Simulation summary

[PBEsol] Nb2O5 (niobium(V) oxide) (P2/m): calculated band-gap energy = 1.67 eV [measured: band gap 3.1 eV (monoclinic, powder, diffuse reflectance spectroscopy)]
[LDA] Co3Ni2Cu3Al8 (Pmm2), under an applied pressure of 20 GPa: calculated band-gap energy = 0.00 eV
[LDA] K2TaBiS6 (P4/mmm), on the lattice of K2TaNbS6: calculated band-gap energy = 0.00 eV
[PBEsol0] In2SeS (P-3m1), P3m1 ordering, 0% unlike pairs: calculated band-gap energy = 1.83 eV